{"formula": "cubic TiS2", "sg": "Fd-3m", "xc": "PBEsol", "remark": "without LO-TO splitting", "top zone-centre optical mode [cm-1]": 380}
{"formula": "CaSn2", "sg": "P-3m1, #164", "xc": "r²SCAN", "formation energy [eV atom⁻¹]": -0.5}
{"formula": "Ba2HfS2Te2", "sg": "I4/mmm, #139", "xc": "r²SCAN-L", "hole eff. mass (directional harmonic avg.) [mₑ]": 0.376}
{"formula": "Ti2TaGe2Si4", "sg": "C222, #21", "xc": "optPBE-vdW", "calculated bandgap energy [eV]": 0.0}
{"formula": "ordered Mg0.375Hg0.625S0.75Se0.25", "sg": "P3m1, #156", "xc": "HSE06", "calculated minimum direct energy gap [eV]": 0.608}
{"formula": "ScMnRuSi2", "sg": "I-4m2, #119", "xc": "PBEsol", "remark": "doubtful: it relaxed to a cell whose proportions differ from the given one's by over 8%", "density of electronic states g(E) within roughly 0.4 eV on either side of the Fermi level [states/eV per atom]": 0.531, "spin polarisation near the Fermi level [%]": -10.87, "maximum zone-centre phonon frequency ω_max of the modelled cell [cm-1]": 490.8, "largest atomic spin magnetic moment [μ_B]": 2.450, "formation energy referenced to the I4/mmm phases of ScMn2Si2 and ScRu2Si2 [meV atom⁻¹]": 11.07}
{"formula": "CsTiO6Cl", "sg": "P312", "case": "+1.2% biaxial strain in the (0001) plane", "xc": "PBEsol+DMFT", "maximum long-time d-shell magnetic moment in the paramagnetic phase [μ_B]": 0.000, "maximum equal-time d-shell moment [μ_B]": 1.151}
{"formula": "LiYTe2", "sg": "P3m1", "xc": "PET-MAD-S 1.6 (machine-learned potential)", "cell volume per atom [Å^3/atom]": 31}
{"formula": "ordered In0.5Ga0.5P0.5Sb0.5", "sg": "P3m1, #156", "xc": "PBEsol", "formation energy [eV atom⁻¹]": -0.2}
{"formula": "Pd3Al", "sg": "P63/mmc", "case": "on the lattice of Ag3Al", "xc": "LDA", "calculated bandgap energy [eV]": 0.0}
{"formula": "MgHfNiZn", "sg": "F-43m, #216", "case": "same cell size and shape as MgHfPtZn", "xc": "r²SCAN", "lowest ω_opt(Γ) (< 0 if imaginary) [cm-1]": 89.14}
{"formula": "Mg6GeO8", "sg": "Fm-3m, #225", "xc": "r²SCAN", "calculated bandgap energy [eV]": 5.1}
{"formula": "NaScBi2O6", "sg": "R3, #146", "xc": "r²SCAN+D3(BJ)-ATM", "calculated bandgap energy [eV]": 1.1}
{"formula": "Sc3GeSe2", "sg": "Immm, #71", "case": "uniaxial strain ∥ [100]: -3%", "xc": "TM", "calculated bandgap energy [eV]": 0.0}
{"formula": "Lu2S2Se", "sg": "Immm, #71", "xc": "HSE06", "calculated minimum direct energy gap [eV]": 3.256}
{"formula": "CsLiHgF6", "sg": "P3m1, #156", "xc": "r²SCAN", "formation energy [eV atom⁻¹]": -1.9}
{"formula": "MgBeHg2Te4", "sg": "I-42m, #121", "xc": "PET-OMat-S (machine-learned potential)", "formation energy [eV atom⁻¹]": -0.4}
{"formula": "TiAgF6", "sg": "P-1, #2", "case": "ε_biax = +1.5% in the (001) plane, all other strains zero", "xc": "PBEsol", "remark": "without LO-TO splitting", "top zone-centre optical mode [cm-1]": 618}
{"formula": "La4O", "sg": "Pm-3m", "case": "-1.6% biaxial strain in the (110) plane", "xc": "TM", "density of electronic states g(E) within roughly 0.2 eV on either side of the Fermi level [states/eV per atom]": 1.071, "energy relative to the unstrained structure [meV atom⁻¹]": 5.439, "half-trace of the in-plane stress tensor (compression negative) [GPa]": -1.814}
{"formula": "cubic perovskite SrFeO3", "sg": "Pm-3m", "xc": "r²SCAN", "remark": "without LO-TO splitting", "top zone-centre optical mode [cm-1]": 537, "measured": "highest zone-centre phonon 559 cm⁻¹ (cubic perovskite, 300 K, far-infrared ellipsometry)"}
{"formula": "RbIrS2", "sg": "R-3m", "xc": "r²SCAN", "hole eff. mass (directional harmonic avg.) [mₑ]": 0.859}
{"formula": "Ga3PAsSb", "sg": "C222", "xc": "HSE06", "cell volume per atom [Å^3/atom]": 24}
{"formula": "AgAl4", "sg": "R-3m", "case": "-1% uniaxial strain along [11-20]", "xc": "HSE06", "density of electronic states g(E) within roughly 0.2 eV on either side of the Fermi level [states/eV per atom]": 0.253, "energy relative to the unstrained structure [meV atom⁻¹]": 0.932, "stress along the uniaxial loading direction (positive for tension) [GPa]": -1.575}
{"formula": "MgPbC4N4S4", "sg": "I-4, #82", "xc": "PBEsol", "electron effective mass [mₑ]": 1.91}
{"formula": "FeCoB", "sg": "Ima2", "xc": "r²SCAN", "average bond length from Co to its 15 closest atoms [Å]": 2.474}
{"formula": "Cu3PSe4", "sg": "P-43m, #215", "case": "ε_biax = +1% in the (001) plane, all other strains zero", "xc": "r²SCAN", "average distance from each atom to its closest neighbor [Å]": 2.362, "shortest Cu–neighbor distance in the first coordination shell [Å]": 2.402, "maximum first-shell Cu–neighbour separation r_max [Å]": 2.405}
{"formula": "Al2B3P5", "sg": "Imm2, #44", "xc": "r²SCAN", "formation energy [eV atom⁻¹]": -0.4}
{"formula": "VGa", "sg": "Cmmm, #65", "xc": "PET-OMAD-S (machine-learned potential)", "cell volume per atom [Å^3/atom]": 14}
{"formula": "Ga5As4Sb", "sg": "Cm", "xc": "r²SCAN", "hole eff. mass (directional harmonic avg.) [mₑ]": 0.099}
{"formula": "NiPtAl4", "sg": "P4/mmm, #123", "xc": "HISS", "calculated bandgap energy [eV]": 0.0}
{"formula": "La2ScInO6", "sg": "R-3, #148", "xc": "HSE06+BSE", "remark": "doubtful", "binding energy of the lowest Q = 0 exciton [eV]": 0.684, "lowest bright exciton energy [eV]": 5.428, "BSE refractive index at 589 nm": 2.105}
{"formula": "ordered SrMnSn0.75Ge0.25", "sg": "I4mm, #107", "xc": "r²SCAN", "remark": "not the ground state; doubtful", "elastic Debye temperature θD [K]": 262.2}